DFT results

Compound	Space group	Case	Functional	Remark	Result	lab value
Ca2CdC3N6	C2/m	-	PBEsol	-	D_calc 3.122 g/cm^3; average distance from each atom to its closest neighbor 1.529 Å; lattice constant a 6.252 Å; b 10.80 Å; cell parameter along the c axis 5.343 Å; interaxial angle β in the conventional cell 112.8 degrees	-
HSnPO3	Cc	-	MACE-MPA-0 (machine-learned potential)	doubtful: it includes the strain energy of another functional's geometry	formation energy from the elements -1.6 eV per atom	-
Mg2Cd6S3Se5	Cm	-	PBE	-	formation energy from the elements -0.8 eV per atom	-
Ru2RhCo2	R3m	-	PET-OMat-S (machine-learned potential)	-	GH 135.0 GPa; Hill-averaged Young's modulus 333.2 GPa; single-crystal elastic constant C11 424.1 GPa; single-crystal elastic constant C12 127.7 GPa; single-crystal elastic constant C13 87.53 GPa; single-crystal elastic constant C33 429.4 GPa	-
(100)-oriented Cd2SSe surface	P4/nmm	8.0 Å thick film	PBEsol	-	EA 4.6 eV	-
HfNi	-	(001) surface slab, ca. 8 Å thick	LDA	-	WF 4.3 eV	-
wurtzite-derived Zn3WN4	-	-	HSE06@PBE	-	computed band gap Eg 3.9 eV	band gap 4.0 eV (powder, diffuse reflectance)
InGaAl2O6	Cm	-	PBE	-	hole effective mass (harmonic mean over directions) 3.266 m_0	-
nevskite (bismuth monoselenide)	-	lead at the bismuth position (site 1 of 3), 1/18 substitution	PBE0	doubtful	cell spin magnetic moment 0.008 μ_B; maximum local spin moment 0.001 μ_B	-
SnSiGe2	R3m	neutral tin-on-silicon antisite defect (site 2 of 2), 32-atom host supercell, chemical potentials taken from the elemental phases	PBE	doubtful: it includes the strain energy of another functional's geometry	formation energy 0.1 eV	-
BiSbAs2O10	P-1	neutral oxygen monovacancy (site 3 of 5), 28-atom simulation cell	PBE0@PBE	-	computed maximum bandgap in the neighbourhood of the Fermi energy 2.666 eV; computed HOMO-LUMO gap 2.666 eV	-
TiTaSi2	P-6m2	hafnium at the tantalum position, 1/9 substitution	PBEsol	-	density of states within about 0.4 eV of the Fermi energy 0.498 states/eV per atom	-
Sc2In	-	(10-10) surface slab, ca. 9 Å thick	LDA	-	computed band gap Eg 0.0 eV	-
(11-20)-oriented CSi2 surface	P3m1	6.4 Å thick film	non-SCC DFTB (tight binding)	-	surface energy γ 1.6 J/m²	-
VPBr	P63mc	Se substituting for Br, 1 in 8	PBE+D3(BJ)	-	density of states within about 0.4 eV of the Fermi energy 0.632 states/eV per atom; spin polarization near the Fermi level -0.68 %; cell spin magnetic moment 4.158 μ_B; maximum local spin moment 0.490 μ_B	-
Na2CdSnSe4	C2/m	-	PBE0@PBE	-	computed lowest direct band-gap energy E_dir 1.673 eV	-
Ga5P2As3	R3m	Si substituting for As (site 2 of 3), 1 in 12	PBEsol	-	lattice constant a 3.929 Å; cell parameter along the c axis 48.36 Å; mean dopant-site bond length (CN = 4) 2.375 Å; change in cell volume per atom -0.224 %	-
Ta2Nb2C3	R3m	Mn substituting for Nb (3-fold site), 1 in 8	LDA	doubtful: it includes the strain energy of another functional's geometry	ΔE_sub 1.4 eV	-
lanthanum oxyselenide (La2O2Se)	P-3m1	(11-20) surface, 8.1 Å thick film	HSE06@PBE	-	EA 1.4 eV	-
WMoTe4	C2/m	sheet, 2 layers	HSE06@PBE	-	computed lowest direct band-gap energy E_dir 1.523 eV	-
(0001)-oriented α-gallia surface	-	6.7 Å thick film	revPBE	-	VBM depth below vacuum 7.1 eV	-
rock-salt CaS	Fm-3m	(001) surface, 5.6 Å film	HSE06	-	EA 1.7 eV	-
(0001)-oriented β-tin(IV) nitride surface	-	8.7 Å thick film	PBE+D3(BJ)	-	WF 5.5 eV	-
zirconium oxide (ZrO2)	P42/nmc	(100) surface, 7.2 Å thick film	HSE06@PBE	-	VBM depth below vacuum 7.1 eV	-
InGaO2	R3m	sheet, 2 layers	PBE+D3(BJ)	-	average distance from each atom to its closest neighbor 2.045 Å; z_max − z_min of the atomic positions 10.82 Å; average interlayer spacing 6.594 Å	-
TiPt2Se6	P-3m1	neutral Ti vacancy, 36-atom cell	rev-vdW-DF2	doubtful: the average over energy may be far from the value at the Fermi level itself, and can even change the other way	density of states within about 0.4 eV of the Fermi energy 0.297 states/eV per atom	-
MgZnSiO4	Imma	indium at the silicon position, 1/8 substitution	optB86b-vdW	doubtful: it includes the strain energy of another functional's geometry	ΔE_sub 4.4 eV	-
La2FeAlO6	R-3	(11-20) surface, 11.1 Å film	HSEsol	not the ground state	VBM depth below vacuum 6.7 eV	-
TaSnSe4	P-3m1	Nb substituting for Ta, 16.7% Nb	PBE+D3(BJ)	doubtful	density of states within about 0.4 eV of the Fermi energy 0.552 states/eV per atom	-
SnBiSbSe4	R3m	sheet, 2 layers	r²SCAN+rVV10	doubtful	EA 5.1 eV	-
BiSbSe2Te	R3m	atomically thin sheet, 2 ML	HSE06@PBE	-	computed band gap Eg 0.9 eV	bulk BiSbSe2Te (alloy, R-3m): band gap 0.26 eV (5 K, onset of infrared transmittance)
(11-20)-oriented Hg3SeTe2 surface	P3m1	4.5 Å thick film	PBEsol	-	surface energy γ 0.1 J/m²	-